First-principles data

Ga3As2Sb [Imm2] by PBE0 → computed smallest direct gap 1.688 eV
ZnGeO2 [P4mm] by HSE06@PBE → computed smallest direct gap 2.055 eV
CdZn3S2Te2 [P-4m2, #115] by PBE+D3 → computed smallest direct gap 0.898 eV
BiSbSe3 [Cc, #9] by PET-OMAD-S (machine-learned potential) (remark: doubtful: it relaxed to a cell whose proportions differ from the given one's by over 8%; without LO-TO splitting) → top optical phonon 194 cm-1
rutile titanium(IV) oxide [P42/mnm, #136], -0.75% isotropic strain within the (001) plane by r²SCAN → lowest optical phonon at the zone centre (negative if imaginary) 104.6 cm⁻¹
HfTi5N6 [P-1, #2], +2.4% isotropic strain within the (100) plane by GGA-PBE (remark: doubtful: it relaxed to a cell whose proportions differ from the given one's by over 8%) → volume 10 Å³/atom
ordered Ga0.5Al0.5N [P3m1, #156] by GW (G0W0 from PBE) → computed band gap 3.9 eV
manganese monotelluride [P63/mmc, #194], at 6 GPa by HSE06 → largest spin moment on one atom 4.081 μB; vs observed: MnTe (P63/mmc): ordered moment 4.62 μB (for Mn, at 2 K, by neutron diffraction, on a single crystal)
NiCu2Al [Cmmm] by GGA-PBE → density of states within about 0.2 eV of the Fermi level 0.515 states/eV per atom, mean Fermi velocity 4.721 10⁵ m/s
AgPbAs [P42/mmc, #131], at 3 GPa by AM05 → computed band gap 0.0 eV
BiTe3 [R3m] by GGA-PBEsol → lattice constant a 4.183 Å, lattice constant c 24.93 Å, density 7.804 g/cm³, mean distance to the nearest neighbour 3.157 Å
HfSSe [P3m1, #156] by PET-OMat-S+D3(BJ) (machine-learned potential) → shear modulus (Hill average) 28.64 GPa, Young's modulus (Hill average) 69.60 GPa, elastic constant C11 130.0 GPa, elastic constant C12 27.98 GPa, elastic constant C13 10.96 GPa, elastic constant C33 50.27 GPa
Pb2HfTiO6 [Fm-3m] by PBEsol0 (remark: doubtful: the step to a band edge, which was taken from another method's bands, may not hold here) → computed band gap 4.6 eV
In2GaAlAs4 [Cm, #8] by GGA-PBE (remark: doubtful: the gap is so narrow that the bands may be crossed or inverted) → computed smallest direct gap 0.037 eV
In3Ga2AlN6 [Cm, #8], at 8 GPa by GGA-PBE → lattice constant a 12.23 Å, lattice constant b 3.312 Å, lattice constant c 7.957 Å, density 6.349 g/cm³, mean distance to the nearest neighbour 1.984 Å, shortest distance from Al to its first shell of neighbours 1.882 Å
Ga2Se2Te, atomically thin sheet by GGA-PBE (remark: doubtful) → work function 5.1 eV
tantalum(IV) selenide, atomically thin sheet, +3% uniaxial strain along the shortest lattice vector, other dimensions fixed by LDA → work function 5.7 eV
Mo6NiS8 [R-3, #148], at 8 GPa by GGA-PBEsol → lattice constant a 8.942 Å, lattice constant c 10.25 Å, density 6.250 g/cm³, mean distance to the nearest neighbour 2.324 Å, shortest distance from S to its first shell of neighbours 2.132 Å, longest distance from S to its first shell of neighbours 2.477 Å
Y6InGaN8 [C2/m, #12] by PET-OMAD-S (machine-learned potential) → lowest optical phonon at the zone centre (negative if imaginary) -49.17 cm⁻¹
YIn2N3 [Immm, #71] by GGA-PBEsol → lowest optical phonon at the zone centre (negative if imaginary) 123.0 cm⁻¹
MoReS3Se [Pmm2, #25] by optB88-vdW (remark: doubtful: it includes the strain energy of another functional's geometry) → energy of formation -0.8 eV/atom
Ge2Y2Te5 [P-3m1] by GGA-PBEsol → computed smallest direct gap 0.856 eV
GaAlS3 [R32] by HSE06@PBE → computed smallest direct gap 2.446 eV
lutetium orthoaluminate [C2/m, #12], at 4 GPa by GGA-PBE → longest distance from O to its first shell of neighbours 2.381 Å, change in volume -2.800 %
Na2Cd3Te4 [P-43m, #215] by LDA → mean electron mass 0.09 m_e
Be2Cd2HgSe5 [P3m1, #156] by RPBE (remark: doubtful: the gap is so narrow that the bands may be inverted) → mean electron mass 0.07 m_e
Mg5S2Se2Te [I-4m2, #119] by PBE+D3(BJ) → energy of formation -1.2 eV/atom
Ga2AlP3 [P63mc, #186] by PBE+D3(BJ) → volume 20 Å³/atom
B2 TiCo, -1.5% strain applied along the [111] axis by GGA-PBE (remark: doubtful) → density of states within about 0.2 eV of the Fermi level 1.428 states/eV per atom, mean Fermi velocity 3.097 10⁵ m/s, energy relative to the unstrained cell 1.507 meV/atom, uniaxial stress, positive in tension -2.487 GPa
CaIrO3-type gallium sesquioxide by r2SCAN+D3(BJ) (remark: doubtful: it includes the strain energy of another functional's geometry) → energy relative to the C2/m structure 212.4 meV/atom
YGa2N3 [C2/c, #15], lattice parameters set to YSc2N3 values by GGA-PBEsol (remark: doubtful) → hole mass (harmonic mean over directions) 0.754 m_e
TiBiFe2O6 [R3, #146] by PET-OMat-S (machine-learned potential) → shear modulus (Hill average) 36.74 GPa, Young's modulus (Hill average) 101.3 GPa, elastic constant C11 238.9 GPa, elastic constant C12 130.9 GPa, elastic constant C13 94.77 GPa, elastic constant C33 166.4 GPa